First-principles data

crystal & space group & system & experiment & method & remark & formation energy [eV per atom] \\
\hline
TaNb6N7 & R-3m & - & - & DFT-PBE & - & -0.94 \\
RhCoCu4Al6 & P2/m & - & - & DFT (LDA) & doubtful: it includes the strain energy of another functional's geometry & -0.30 \\
nickel monosilicide (NiSi) & P6_3/mmc & initialized in the NiAs-type phase & NiSi (Pnma): formation enthalpy = -20.6 kcal/mol (298 K) & DFT-PBE & doubtful: it includes the strain energy of another functional's geometry & -0.39 \\
zinc phosphide (Zn3P2) & Ia-3 & - & Zn3P2 (P42/nmc): formation enthalpy = -159 kJ/mol (298 K, relative to white phosphorus) & r²SCAN+D4+SOC & doubtful: it includes the strain energy of another functional's geometry & -0.24 \\
cubic SZO & - & - & SrZrO3 (Pnma): formation enthalpy = -1767.3 kJ/mol (298 K) & DFT-PBEsol & - & -3.33 \\
Y2HfSiO7 & Cm & - & - & DFT-r2SCAN & - & -3.61 \\
Ta2NbC3 & P-62m & - & - & PET-OMat-S (machine-learned potential) & - & -0.20 \\
Ta3Si4C5Ge2 & Cm & - & - & DFT-PBE & doubtful: it includes the strain energy of another functional's geometry & 0.10 \\
Sn6GePb9 & R3m & - & - & DFT-PBE & - & 0.18 \\
HgBe2STe2 & P3m1 & - & - & DFT-PBEsol & - & -0.30 \\
Hf2CrN3 & C2/m & atomic ordering with C2/m symmetry & - & DFT (LDA) & doubtful: it includes the strain energy of another functional's geometry & -1.61 \\
Pb2GaSbO6 & P4/mmm & - & - & DFT-PBE & - & -1.30 \\
Cs2AgLaCl6 & Fm-3m & - & - & RPBE & - & -2.11 \\
HfSeTe & - & 2D sheet & - & rVV10 & doubtful: it includes the strain energy of another functional's geometry & -0.90 \\
AuGa2 & I4/mcm & - & - & DFT-PBEsol & - & -0.15 \\
MgPbS2 & P4/mmm & - & - & PET-MAD-S 1.6 (machine-learned potential) & - & -1.02 \\
NaScN2I2 & P4/mbm & - & - & optB86b-vdW & doubtful: it includes the strain energy of another functional's geometry & -1.00 \\
Ti3Nb2N5 & R-3m & - & - & DFT-PBEsol & - & -1.62 \\
ordered In0.5Ga0.25Al0.25Sb & Pm & - & - & PBE+D3 & doubtful: it includes the strain energy of another functional's geometry & -0.29 \\
WNbAl10 & P312 & - & - & SevenNet-l3i5 (machine-learned potential) & - & -0.21 \\
MgZn5S6 & P3m1 & - & - & SevenNet-0 (machine-learned potential) & - & -0.90 \\
ordered In0.5Al0.5P0.75As0.25 & R3m & - & - & DFT-r2SCAN & - & -0.51 \\
ordered In0.25Ga0.25Al0.5N & Pm & - & - & DFT-r2SCAN & - & -0.93 \\
Ni2NCl & P-4m2 & - & - & MACE-MPA-0 (machine-learned potential) & - & -0.01 \\
CuAu-ordered copper indium telluride & P-4m2 & - & CuInTe2 (I-42d): formation enthalpy = -107.1 kJ/mol & rev-vdW-DF2 & - & -0.19 \\
LaZn2 & Imma & - & formation enthalpy = -101.1 kJ/mol (powder, 298 K, solution calorimetry in liquid tin) & DFT-r2SCAN & - & -0.40 \\
ordered RuNiGe0.5Si1.5 & Pm & - & - & PET-OMat-S (machine-learned potential) & - & -0.45 \\
Zr8Al2C3N3 & P-3m1 & - & - & MACE-MPA-0 (machine-learned potential) & - & -1.11 \\
ordered W0.5Mo0.5Se1.5Te0.5 & P3m1 & - & - & DFT (LDA) & doubtful: it includes the strain energy of another functional's geometry & -0.54 \\
TaWMoP3 & P3m1 & - & - & PET-OMAD-S (machine-learned potential) & - & -0.75 \\
GeBiGaSe4 & I-4m2 & - & - & PET-MAD-S 1.6 (machine-learned potential) & - & -0.21 \\
MnFeCoNi5 & Pmm2 & - & - & DFT-PBEsol & - & -0.06 \\